First-principles data

Crystal & Space group & System & Theory & Remark & Result & measured \\
\hline
zinc oxide (ZnO) & - & N_O center, 1 in 18 & PBEsol+D3 & - & theoretical widest gap near the Fermi level 0.661 eV; theoretical gap between filled and empty levels 0.000 eV & undoped ZnO (P63mc): band gap 3.4 eV (298 K) \\
3R-WS2 & R3m & - & PBE+rVV10L & - & mean electron effective mass 0.56 electron masses & - \\
Fe2Ni3 & C2/m & (100) surface, 10.7 Å film & MACE-MPA-0 (machine-learned potential) & - & surface energy 2.55 J/m² & - \\
tetragonal ordered Sn0.5Si0.5O2 & P-421m & (100)-oriented surface, 9.1 Å film & DFT-PBE & - & ionization potential 7.39 eV & - \\
tetragonal Ta-Mo compound TaMo4 & I4/m & - & AM05 & - & density of states within about 0.2 eV of the Fermi level 0.464 states/eV per atom & - \\
orthorhombic cesium potassium sulfide (CsKS3) & Cmc21 & - & DFT-PBE & - & volume 32.5 Å³ per atom & - \\
hexagonal FeMnP & P-62m & - & DFT (LDA) & - & density of states within about 0.4 eV of the Fermi level 0.739 states/eV per atom; spin polarisation near the Fermi level -54.83 %; largest spin moment on one atom 2.664 μB & FeMnP (Pnma): ordered moment 2.6 μB (for Mn) \\
tetragonal Zn2SiGeAs4 & I-4 & Va_Zn (q = 0) center (site 1 of 2), 40-atom cell, from the pure elements & revPBE+D3(BJ) & doubtful: it includes the strain energy of another functional's geometry & formation energy 2.03 eV & - \\